Calculated properties

[MACE-MPA-0 (machine-learned potential)] bcc Au: volume = 18.2 Å³/atom; vs measured: Au (Fm-3m): volume = 16.96 Å³/atom (diffraction)